Calculated properties

| Formula | Space group | System | Method | Remark | Result | experiment |
|---|---|---|---|---|---|---|
| In$_{4}$Sr$_{3}$BaAs$_{4}$ | No. 107 | - | PBEsol | - | E$_{form}$ -0.70 eV/atom | - |
| Ru$_{3}$V | No. 221 | - | MACE-MPA-0 (machine-learned potential) | - | volume 13.8 Å3/atom | - |
| ZrRb$_{2}$I$_{6}$ | No. 225 | - | PBEsol | - | E$_{form}$ -1.43 eV/atom | - |
| PtZrSi$_{2}$ | No. 63 | - | HSE06 | - | computed band-gap energy 0.00 eV | - |
| Pt$_{4}$Ce | No. 139 | - | PBEsol | - | reflectance at 589 nm 62.17 %; index of refraction n for 589 nm light 4.035; optical extinction coefficient at a wavelength of 589 nm 4.161; index of refraction n for 193 nm light 1.221; optical extinction coefficient at a wavelength of 193 nm 1.985 | - |
| Zr$_{2}$Si | No. 129 | - | PBEsol | - | bulk modulus 129 GPa | - |
| Zn3Ir3Co2 | Pmmn | 2 + 2 superlattice | PBEsol | doubtful | computed band-gap energy 0.00 eV | - |
| Cu3Au-type Ni$_{3}$Mn | - | - | r2SCAN | - | magnetic moment 1.39 μB/atom | saturation moment per atom 1.015 μB (ordered, annealed 3 weeks at 470 C, extrapolated to infinite field and 0 K, specific magnetization) |
| InAuCuZr$_{3}$ | No. 123 | (1+1) SL | PET-MAD-S 1.6 (machine-learned potential) | - | volume 19.6 Å3/atom | - |
| ZnEuSi | No. 194 | - | PBEsol | - | lattice constant a 4.194 Å; length of lattice vector c 8.152 Å; mass density 6.565 g/cc; average nearest-neighbour interatomic distance 2.669 Å; avg. distance from Si to its 3 NNs 2.421 Å | a = 4.302, c = 8.616 Å (diffraction) |
| In$_{2}$Cd$_{2}$AgNaS$_{6}$ | No. 7 | (2+2) SL | HSE06 | - | volume 25.7 Å3/atom | - |
| CrN | Pnma | - | PET-OMat-S (machine-learned potential) | - | E$_{form}$ -0.59 eV/atom | CrN (cubic, Fm-3m): formation enthalpy -124 kJ/mol, or -0.643 eV/atom |
| Si2Ge2N4SO | Cm | 1 + 1 superlattice | PBEsol | - | CBM effective mass 0.42 mₑ | - |
| Zn2SnGeAs4 | Pc | 2 + 2 superlattice | HSE06 | doubtful: a label or description may not fit the structure that was computed | volume 24.1 Å3/atom | - |
| Bi$_{2}$Zn$_{2}$CaBaH$_{2}$ | No. 6 | (1+1) SL | r2SCAN | - | E$_{form}$ -0.61 eV/atom | - |
| ordered Ta$_{0.5}$Nb$_{0.5}$N | No. 51 | (3+3) SL | PBEsol | - | electronic DOS in a window of about ±0.4 eV centered on the Fermi energy 0.196 states/eV per atom | - |
| Cr$_{2}$LuYO$_{8}$ | No. 51 | (2+2) SL | r2SCAN | - | E$_{form}$ -2.79 eV/atom | - |
| W3Au | Pm-3n | - | HISS | - | volume 15.8 Å3/atom | - |
| scheelite-type MoBaO$_{4}$ | No. 88 | - | HSE06 | - | E$_{form}$ -2.62 eV/atom | formation enthalpy -1538 kJ/mol (tetragonal) |
| RbLaS2 | R-3m | - | HSE06 | - | CBM effective mass 0.58 mₑ | - |
| AlReSi | No. 129 | - | r2SCAN | - | mass density 9.884 g/cc; average nearest-neighbour interatomic distance 2.564 Å; lattice constant a 3.175 Å; length of lattice vector c 8.042 Å; avg. distance from Al to its 14 NNs 2.823 Å | - |
| NbSe$_{2}$ | No. 166 | - | r²SCAN+D3(BJ) | - | electronic DOS in a window of about ±0.4 eV centered on the Fermi energy 0.525 states/eV per atom | - |
| FeCl$_{2}$ | - | freestanding sheet, parallel-stacked bilayer with Cl directly above non-interfacial Cl | LDA | - | electronic DOS in a window of about ±0.2 eV centered on the Fermi energy 0.897 states/eV per atom; near-E$_{F}$ spin polarization -100 %; maximum site-projected spin moment 3.539 μB | - |
| SrH$_{2}$S$_{2}$ | - | freestanding sheet, parallel-stacked bilayer, H on top of S | LDA | - | interlayer binding energy of the bilayer 0.232 J/m² | - |
| ordered Cu$_{3}$Si$_{0.5}$Ge$_{0.5}$ | No. 11 | (2+2) SL | PBEsol | doubtful: differences from other cells or methods may come from unequal k-meshes, smearings or other settings | electronic DOS in a window of about ±0.4 eV centered on the Fermi energy 0.280 states/eV per atom | - |
| MnSeTe | - | sheet | rVV10 | - | electronic DOS in a window of about ±0.2 eV centered on the Fermi energy 0.601 states/eV per atom; near-E$_{F}$ spin polarization -9.85 %; maximum site-projected spin moment 2.906 μB | - |
| CdHgSTe | No. 160 | - | MACE-MPA-0 (machine-learned potential) | - | E$_{form}$ -0.32 eV/atom | - |
| Bi$_{2}$Eu$_{2}$Sr | No. 164 | - | PET-OMat-S (machine-learned potential) | - | C44 16.05 GPa; highest phonon frequency at q = 0 for the cell used in the calculation 94.36 1/cm; ν$_{VRH}$ 0.297; v$_{L}$ (polycrystal) 2.627 km s⁻¹; v$_{t}$ (polycrystal) 1.411 km s⁻¹; Debye characteristic temperature from elastic data 137.8 K | - |
| CaRu2SiGe | I4mm | - | TM | - | electronic DOS in a window of about ±0.4 eV centered on the Fermi energy 0.458 states/eV per atom | - |
| PbInLu$_{6}$C$_{2}$ | No. 123 | (1+1) SL | MACE-MPA-0 (machine-learned potential) | - | bulk modulus 87 GPa | - |
| ZrSrAs$_{2}$ | No. 194 | - | r2SCAN | - | E$_{form}$ -1.37 eV/atom | - |
| AlCo$_{2}$ZrY | No. 44 | - | r2SCAN | - | electronic DOS in a window of about ±0.4 eV centered on the Fermi energy 0.897 states/eV per atom | - |